Computed values

1. ZrTiSe2S2 in #10, (100) plane strained biaxially by +0.75%: rev-vdW-DF2 electronic density of states near the Fermi level (within about 0.2 eV) 0.128 states/eV per atom, elastic strain energy 0.851 meV per atom, mean biaxial stress (tension positive) 1.008 GPa
2. TiPt2SSe5 in P3m1, +3% biaxial strain in the (0001) plane, other dimensions held: r2SCAN+D3(BJ) (remark: doubtful: the average over energy may be far from the value at the Fermi level itself, and can even change the other way) electronic density of states near the Fermi level (within about 0.2 eV) 0.157 states/eV per atom
3. SnPbSe2, atomically thin sheet: PBEsol+D3(BJ) calculated smallest valence-to-conduction band gap at the same k-point 1.523 eV
4. LiBaBi in #194: DFT (PBEsol) unit-cell edge length a 4.972 Å, lattice constant c 8.997 Å, density ρ 6.091 g/cm³, ⟨dNN⟩ 3.129 Å [measured: a = 4.992 Å (single crystal, 200 K, single-crystal X-ray diffraction)]